{"formula": "Ba2O18Te3V4", "sg": "C2/c, monoclinic", "xc": "SCAN", "calculated bandgap energy [eV]": 3.16}
{"formula": "brannerite-type MgV2O6", "sg": "C2/m", "xc": "r²SCANh", "calculated bandgap energy [eV]": 3.95}
{"formula": "wurtzite-derived N3PZn2", "case": "on the r2SCAN structure", "xc": "G0W0@r²SCAN, plus r²SCAN's shift by spin-orbit coupling", "calculated bandgap energy [eV]": 4.42, "expt.": "band gap 3.7 eV (powder, diffuse reflectance)"}
{"formula": "PbCl2-type thorium(IV) sulfide", "xc": "BEEF-vdW", "calculated bandgap energy [eV]": 1.25}